Formula & Space group & Case & measured & Method & Remark & Result \\
\hline
TaWS$_{4}$ & - & 2D sheet, +2.25% in-plane uniaxial strain perpendicular to the shortest lattice vector, other dimensions fixed & - & DFT-PBEsol & - & N(E) within ~0.2 eV of E$_{F}$ 0.396 states/eV per atom; strain energy 5.896 meV atom⁻¹; uniaxial stress as force per unit width (positive for tension) 2.905 N/m \\
Li$_{2}$MgSb$_{2}$O$_{7}$ & I4/mmm, no. 139 & pressure: 9 GPa & - & DFT-PBE & doubtful & electron effective mass m* 0.41 mₑ \\
NbWSe$_{3}$Te & P3m1, no. 156 & (0001) plane strained biaxially by -1.5% & - & PBE+D3(BJ) & - & strain along the (0001) plane normal 0.721 % \\
SnSSe & P-3m1 & - & - & DFT (LDA) & - & electron effective mass m* 0.30 mₑ \\
KSrCO3F & P-6m2 & +4.5% uniaxial strain along [0001], other dimensions held & - & PBE+D3(BJ)-ATM & without LO-TO splitting & highest-frequency Γ mode without LO–TO splitting 1402 cm-1 \\
Mn$_{2}$Fe$_{5}$ & R$\bar{3}$m, no. 166 & +4.5% axial strain along [0001] at fixed cross-section & - & DFT (r2SCAN) & doubtful & N(E) within ~0.2 eV of E$_{F}$ 1.792 states/eV per atom \\
InAlSb2 & R3m & +0.75% biaxial strain in the (0001) plane & - & DFT-PBE & - & harmonic average of the effective mass of holes over crystal directions 0.072 mₑ \\
CoVO$_{4}$ & Cmmm, no. 65 & - & - & CHGNet 0.3.0 (machine-learned potential) & - & mean atomic volume 10.0 Å^3/atom \\
ordered Ba$_{0.5}$Ca$_{0.5}$CuO$_{2}$ & Amm2, no. 38 & - & - & DFT-PBE & - & heat of formation -1.64 eV/atom \\
Sb4S3Se3 & - & sheet, +1% biaxial strain in its plane & - & PET-MAD-S 1.6+D3(BJ) (machine-learned potential) & - & strain energy 1.028 meV atom⁻¹; average in-plane stress σ$_{2D}$ (+ tensile, − compressive) 0.440 N/m \\
ordered Ga$_{0.5}$Al$_{0.5}$P & P$\bar{4}$m2, no. 115 & biaxially strained by +1.5% in the (001) plane, cell otherwise fixed & - & MACE-MPA-0 (machine-learned potential) & - & wavenumber of the lowest-lying optical phonon at the Brillouin zone centre (negative if imaginary) 88.37 cm-1 \\
Ni$_{10}$Zn$_{3}$Si$_{3}$ & Amm2, no. 38 & (010) plane strained biaxially by +1.5% & - & DFT (r2SCAN) & - & computed bandgap 0.00 eV \\
TiTaWAl9 & Fmm2 & - & - & DFT-PBEsol & - & N(E) within ~0.4 eV of E$_{F}$ 0.260 states/eV per atom \\
Fe$_{5}$CoPtCu & P4/mmm, no. 123 & - & - & SevenNet-0 (machine-learned potential) & - & G$_{VRH}$ 26.37 GPa; VRH Young's modulus 75.36 GPa; elastic stiffness constant C$_{11}$ 187.6 GPa; elastic stiffness constant C$_{12}$ 186.7 GPa; elastic stiffness constant C$_{13}$ 157.4 GPa; elastic stiffness constant C$_{33}$ 214.5 GPa \\
AlB2-type scandium diboride & P6/mmm, no. 191 & uniaxially strained by +2% along [11$\bar{2}$0] & unstrained ScB2 (P6/mmm): volume = 10.08 Å³/atom (diffraction) & DFT-PBE & - & mean atomic volume 10.2 Å^3/atom \\
ordered Ga$_{0.5}$Al$_{0.5}$As & Ima2, no. 46 & - & - & PET-MAD-S 1.6 (machine-learned potential) & - & heat of formation -0.53 eV/atom \\
Rb$_{3}$BrI$_{2}$ & P$\bar{3}$m1, no. 164 & - & - & DFT-PBE & - & elastic stiffness constant C$_{13}$ 7.87 GPa; elastic stiffness constant C$_{33}$ 14.69 GPa; elastic stiffness constant C$_{44}$ 7.75 GPa; ν$_{VRH}$ 0.278; polycrystalline P-wave velocity 2.273 km/s; transverse sound velocity v$_{t}$ of the polycrystalline aggregate 1.260 km/s \\
In$_{2}$NAs & P3m1, no. 156 & (0001) plane strained biaxially by +0.75% & - & DFT-PBE & - & strain along the (0001) plane normal -0.528 % \\
RuCo$_{3}$Si$_{8}$ & C2/m, no. 12 & - & - & DFT-PBE & doubtful: it includes the strain energy of another functional's geometry & heat of formation -0.38 eV/atom \\
MnTiO$_{4}$ & Cmmm, no. 65 & - & - & CHGNet 0.3.0 (machine-learned potential) & - & mean atomic volume 10.3 Å^3/atom \\
TiSi$_{2}$O$_{6}$ & C2, no. 5 & - & - & DFT-PBE & - & mean atomic volume 15.4 Å^3/atom \\
NaLiSn4O6 & P-3m1 & - & - & MACE-MPA-0 (machine-learned potential) & - & elastic stiffness constant C$_{11}$ 130.7 GPa; elastic stiffness constant C$_{12}$ 61.54 GPa; elastic stiffness constant C$_{13}$ 6.08 GPa; elastic stiffness constant C$_{33}$ 16.28 GPa; elastic stiffness constant C$_{44}$ -2.55 GPa \\
ordered Sc$_{0.5}$In$_{0.5}$N & R$\bar{3}$m, no. 166 & (0001) plane strained biaxially by -1% & - & PET-OMAD-S (machine-learned potential) & - & mean atomic volume 11.7 Å^3/atom \\
MoSiC$_{2}$ & P3m1, no. 156 & - & - & DFT-PBE & doubtful: it includes the strain energy of another functional's geometry & heat of formation 0.20 eV/atom \\